GFN1-xTB (tight binding) gives rock-salt PbTe (Fm-3m, cubic) (+1.5% uniaxial strain along [001]) a volume per atom of 30.7 Å³ per atom. Measurements on unstrained PbTe (Fm-3m) find a volume of 33.73 Å³/atom (diffraction). PET-OMAD-S (machine-learned potential) predicts that PdCuAl2 (P-3m1, trigonal) has a volume per atom of 15.7 Å³ per atom. DFT-PBE predicts that Hf3ZrO8 (I-42m, tetragonal) (+2% biaxial strain in the (001) plane) has a volume per atom of 11.7 Å³ per atom. DFT (r2SCAN) predicts that TiZr3O8 (I4/mmm) has a volume per atom of 10.6 Å³ per atom.